Task: estimate the PBE+U result for CoEu$_2$Si$_2$O$_7$ (space group P$\bar{4}$2$_1$m).
Answer: volume per atom 14.3 Å^3/atom

Q: What does CHGNet 0.3.0 (machine-learned potential) give for alpha-Co (space group P6$_3$/mmc)?
A: The volume per atom is 10.9 Å^3/atom.
Experiment gives Co (P63/mmc) a volume of 11.07 Å³/atom (diffraction).

Q: What does r²SCAN give for ThAl2 (space group P6/mmm) (-1.2% uniaxial strain along [0001])?
A: The volume per atom is 23.3 Å^3/atom.
Experiment gives unstrained ThAl2 (P6/mmm) a volume of 23.13 Å³/atom (diffraction).

Task: estimate the GFN1-xTB (tight binding) result for ordered W$_{0.75}$Mo$_{0.25}$Se$_2$ (space group Pmm2).
Answer: volume per atom 19.0 Å^3/atom

Q: What does r²SCAN give for intermetallic Ca$_3$In$_2$ (space group P4/mbm)?
A: The volume per atom is 31.7 Å^3/atom.

Q: What does GGA-PBE give for LiNbO3 (space group Pm-3m)?
A: The volume per atom is 12.4 Å^3/atom.
Experimentally, LiNbO3 (R3c) has a volume of 10.62 Å³/atom (293 K, diffraction).

Task: estimate the vdW-DF-cx result for barium lanthanum niobium oxide (Ba$_2$LaNbO$_6$) (space group C2/m) (+1.5% uniaxial strain along [001]).
Answer: volume per atom 16.1 Å^3/atom
Measurements on unstrained Ba2LaNbO6 (C2/m) find a volume of 16.10 Å³/atom (diffraction).

Task: estimate the AM05 result for intermetallic ThPdSn (space group F$\bar{4}$3m).
Answer: volume per atom 25.2 Å^3/atom

Q: What does SevenNet-l3i5 (machine-learned potential) give for ordered Sn$_{0.25}$Si$_{0.75}$O$_2$ (space group Immm)?
A: The volume per atom is 9.1 Å^3/atom.

Task: estimate the SevenNet-0 (machine-learned potential) result for ordered MoGe$_{0.5}$Si$_{1.5}$ (space group Amm2).
Answer: volume per atom 14.1 Å^3/atom

Task: estimate the rSCAN result for CuAu-I Ga$_{0.5}$Al$_{0.5}$As.
Answer: volume per atom 22.8 Å^3/atom

Task: estimate the rSCAN result for O3-ScNaO$_2$.
Answer: volume per atom 11.6 Å^3/atom
In experiments on it, the volume is 11.77 Å³/atom (diffraction).

Q: What does DFT-LDA give for yttrium scandium nitride (YScN$_2$) (space group P4/mmm) (+2% uniaxial strain along [110])?
A: The volume per atom is 12.6 Å^3/atom.

Q: What does CHGNet 0.3.0 (machine-learned potential) give for PbO2 (space group P42/mnm)?
A: The volume per atom is 16.7 Å^3/atom.
Experiment gives PbO2 (P42/mnm) a volume of 13.87 Å³/atom (diffraction).

Task: estimate the SevenNet-0 (machine-learned potential) result for ordered Ta$_{0.5}$Nb$_{0.5}$O$_2$ (space group Cmmm) (at 3 GPa).
Answer: volume per atom 12.0 Å^3/atom

Q: What does MACE-MPA-0+D3(BJ) (machine-learned potential) give for Mo2Se3Te (space group P3m1) (-1% biaxial strain in the (0001) plane)?
A: The volume per atom is 21.1 Å^3/atom.

Q: What does GGA-PBEsol give for hafnium tin selenide (HfSnSe$_4$) (space group P$\bar{4}$m2)?
A: The volume per atom is 24.3 Å^3/atom.

Task: estimate the GGA-PBEsol result for Ge$_7$C (space group P$\bar{4}$3m).
Answer: volume per atom 20.0 Å^3/atom

Task: estimate the r²SCAN+D3(BJ) result for BiSbTe$_3$ (space group P3m1).
Answer: volume per atom 33.8 Å^3/atom

Task: estimate the GGA-PBEsol result for strontium zirconium palladium arsenide (SrZrPd$_4$As$_2$) (space group R$\bar{3}$m) (at 2 GPa).
Answer: volume per atom 18.2 Å^3/atom

Q: What does GFN1-xTB (tight binding) give for SC16 GaAs?
A: The volume per atom is 22.1 Å^3/atom.
Measurements on GaAs (F-43m) find a volume of 22.59 Å³/atom (diffraction).

Q: What does DFT-LDA give for ordered Cd$_{0.5}$Zn$_{0.5}$S (space group P3m1) (-2.4% uniaxial strain along [0001])?
A: The volume per atom is 21.4 Å^3/atom.

Task: estimate the PBEsol+D3(BJ) result for Cd$_2$Mg$_2$S$_3$Se (space group Cmmm).
Answer: volume per atom 18.8 Å^3/atom

Q: What does r²SCAN+D4 give for hexagonal La$_2$O$_3$?
A: The volume per atom is 16.3 Å^3/atom.
As measured, La2O3 (Ia-3) has a volume of 18.62 Å³/atom (diffraction).

Q: What does GGA-PBE give for ordered Ge$_{0.5}$Si$_{0.5}$O$_2$ (space group Cmmm) (+0.5% uniaxial strain along [100])?
A: The volume per atom is 8.9 Å^3/atom.

Task: estimate the rSCAN result for cadmium mercury fluoride (Cd$_2$HgF$_6$) (space group P$\bar{3}$m1).
Answer: volume per atom 13.5 Å^3/atom

Q: What does GGA-PBE give for InSn (space group Cmme) (at 1 GPa)?
A: The volume per atom is 27.3 Å^3/atom.

Task: estimate the SevenNet-0 (machine-learned potential) result for scandium titanium bismuth oxide (ScTi$_2$BiO$_6$) (space group R3) (remark: doubtful: it relaxed to a cell whose proportions differ from the given one's by over 8%).
Answer: volume per atom 12.1 Å^3/atom

Q: What does r²SCAN give for La3Sn (space group Pm-3m)?
A: The volume per atom is 32.1 Å^3/atom.
Experimentally, it has a volume of 33.65 Å³/atom (diffraction).

Q: What does GGA-PBE give for orthorhombic NiGe (space group Pnma) (at 9 GPa)?
A: The volume per atom is 13.0 Å^3/atom.
In the lab, NiGe (Pnma) at ambient pressure shows a volume of 13.40 Å³/atom (diffraction).

Q: What does GGA-PBEsol give for tin carbide (SnC) (space group P6$_3$mc) (-0.8% uniaxial strain along [1-100])?
A: The volume per atom is 15.8 Å^3/atom.

Q: What does PET-OMat-S (machine-learned potential) give for purple gold (Al$_2$Au) (at 12 GPa)?
A: The volume per atom is 16.8 Å^3/atom.
In the lab, Al2Au (Fm-3m) at ambient pressure shows a volume of 18.00 Å³/atom (diffraction).